Computed values

## UCs2O4 (No. 65), +1% uniaxial strain along [100]
r²SCAN results
volume per atom: 27.1 Å3/atom

## NiPtCoFe (No. 10), +1% biaxial strain in the (100) plane
PET-OMat-S (machine-learned potential) results
volume per atom: 12.6 Å3/atom

## alpha-O, -3% biaxial strain in the (100) plane
rVV10 results
volume per atom: 16.8 Å3/atom

## Hf5Te4 (I4/m), +0.5% biaxial strain in the (001) plane
PET-MAD-S 1.6 (machine-learned potential) results
volume per atom: 24.3 Å3/atom

## AlWO4 (No. 65), -0.75% biaxial strain in the (001) plane
PBEsol results
volume per atom: 9.8 Å3/atom
experiment: unstrained AlWO4 (C2/m): volume = 9.78 Å³/atom (diffraction)

## TaO (No. 119)
BEEF-vdW results
volume per atom: 13.0 Å3/atom
experiment: TaO (Fm-3m): volume = 10.81 Å³/atom (diffraction)

## BSe (P-3m1)
r2SCAN+D3(BJ) results
volume per atom: 16.4 Å3/atom

## Ti2ZrAl4O12 (No. 148), -1.5% uniaxial strain along [11-20]
PBEsol results
volume per atom: 9.7 Å3/atom

## Sn2Pb2ZnTe5 (No. 160)
SevenNet-0 (machine-learned potential) results
volume per atom: 32.0 Å3/atom

## Cu4Cd3GeBi4 (No. 215)
r²SCAN results
volume per atom: 22.3 Å3/atom

## In12NiCo3 (No. 38)
PET-OMAD-S (machine-learned potential) results
volume per atom: 20.2 Å3/atom

## CuAg7 (No. 123), -1% biaxial strain in the (110) plane
EAM (force field) results
volume per atom: 16.3 Å3/atom

## C17H22O5S (No. 1), at 3 GPa
r2SCAN+D3(BJ) results
volume per atom: 7.6 Å3/atom
experiment: C17H22O5S (P1) at ambient pressure: volume = 9.11 Å³/atom (100 K, diffraction)

## In2YRbBr6 (No. 146), +0.8% biaxial strain in the (10-10) plane
PBEsol results
volume per atom: 38.3 Å3/atom

## CuY3Se6 (No. 2)
PBEsol results
volume per atom: 24.0 Å3/atom

## TiNb5NiPt (Pmm2)
PBEsol results
volume per atom: 16.2 Å3/atom

## ordered In0.6Al0.4P (No. 166)
PBEsol results
volume per atom: 18.6 Å3/atom

## Ru2PbS6 (No. 162), at 2 GPa
r²SCAN results
volume per atom: 18.5 Å3/atom

## HfGa2-type Al2Ti, -0.8% biaxial strain in the (100) plane
EAM (force field) results
volume per atom: 16.5 Å3/atom
experiment: unstrained Al2Ti (Cmmm): volume = 16.09 Å³/atom (diffraction)

## AlCuAgCo (No. 47)
EAM (force field) results
remark: doubtful: it relaxed to a cell whose proportions differ from the given one's by over 8%
volume per atom: 14.4 Å3/atom

## Tl2SeCl4Br2 (No. 139), -1.5% biaxial strain in the (001) plane
HSE06 results
volume per atom: 29.4 Å3/atom

## SrLiTeF (P4/nmm)
PET-MAD-S 1.6+D3(BJ) (machine-learned potential) results
volume per atom: 21.6 Å3/atom

## Ni2InSn3 (Pn-3m)
PET-OMat-S (machine-learned potential) results
volume per atom: 20.4 Å3/atom

## CoCuBi (F-43m)
WC results
volume per atom: 18.8 Å3/atom

## GaCr2N (No. 166)
MACE-MPA-0 (machine-learned potential) results
volume per atom: 11.0 Å3/atom

## TiBi2CaO6 (No. 146)
SevenNet-0 (machine-learned potential) results
volume per atom: 14.5 Å3/atom

## GaZnF5 (No. 71), -3% uniaxial strain along [100]
PBEsol results
volume per atom: 12.6 Å3/atom

## Au2ZnGa3 (Pn-3m)
HSE06 results
volume per atom: 18.8 Å3/atom

## ordered Al0.5Ga0.5N (No. 164)
PET-OMAD-S+D3(BJ) (machine-learned potential) results
volume per atom: 8.7 Å3/atom

## ordered Hf0.75Zr0.25O2 (No. 38), +2% biaxial strain in the (001) plane
PET-MAD-S 1.6 (machine-learned potential) results
volume per atom: 11.5 Å3/atom

## TiU2 (No. 191)
r²SCAN results
volume per atom: 18.1 Å3/atom

## Sr2SiO4 (No. 139)
rigid-ion Morse (force field) results
volume per atom: 12.5 Å3/atom